Computed values

HfNi4P2 in P42/mnm by DFT (r2SCAN) -> energy of formation -0.8 eV per atom
orthorhombic barium orthosilicate in Pnma by hybrid DFT (HSE06) -> energy of formation -3.1 eV per atom [measured: formation enthalpy = -2272.3 kJ/mol (orthorhombic, 298 K)]
tetragonal Ti3NbAs2 in I4mm by DFT (r2SCAN) -> energy of formation -0.8 eV per atom
AlAs (aluminum arsenide), no spin by r²SCAN+rVV10 -> energy of formation -0.6 eV per atom [measured: AlAs (F-43m): formation enthalpy = -120 kJ/mol (298 K, thermochemical tables)]
Y8ZrV7O32 in I-4 by B3LYP -> energy of formation -3.3 eV per atom
tetragonal Ho4Au16H in P4/m, no spin by DFT (r2SCAN) -> energy of formation -0.6 eV per atom
Pb2B2O5 in P1 by DFT (r2SCAN) -> energy of formation -2.1 eV per atom
tetragonal CuAl3As2Se2 in P-4m2 by r²SCANh -> energy of formation -0.7 eV per atom
hexagonal Zr6CuBi2 in P-62m by DFT (r2SCAN) -> energy of formation -0.4 eV per atom
monoclinic TlAsO2 in Cc by rev-vdW-DF2 -> energy of formation -1.1 eV per atom
hexagonal Zr2GeTe in P6_3/mmc by DFT (r2SCAN) -> energy of formation -1.0 eV per atom
triclinic Ba3BiMg8(PO4)8 in P-1 by r²SCAN0 -> energy of formation -2.9 eV per atom
In2SnSe in P-3m1 by r²SCAN+rVV10 -> energy of formation -0.2 eV per atom
triclinic LuMoO4 in P-1 by DFT (r2SCAN) -> energy of formation -2.8 eV per atom
Li2NiO2 in Immm by r²SCAN+U -> energy of formation -1.7 eV per atom
YPd2In in Fm-3m by DFT (r2SCAN) -> energy of formation -0.9 eV per atom
rhombohedral La2Ga2Se in R-3m by DFT (r2SCAN) -> energy of formation -1.4 eV per atom
monoclinic Tb2Pd5Ge2 in C2/m by DFT (r2SCAN) -> energy of formation -0.8 eV per atom
monoclinic In2Se5 in Cc by r²SCAN+rVV10 -> energy of formation -0.5 eV per atom
hexagonal Ca3Be2Si4 in P-62m by DFT (r2SCAN) -> energy of formation -0.5 eV per atom
MoGe in P213 by DFT (r2SCAN) -> energy of formation -0.1 eV per atom
tetragonal Sr2Ca2Bi2O in I4/mmm by r²SCAN+rVV10 -> energy of formation -1.8 eV per atom
tetragonal RhPdPb4 in I422 by r²SCAN+rVV10 -> energy of formation -0.2 eV per atom
monoclinic K2Zn3O4 in C2/c by hybrid DFT (HSE06) -> energy of formation -1.5 eV per atom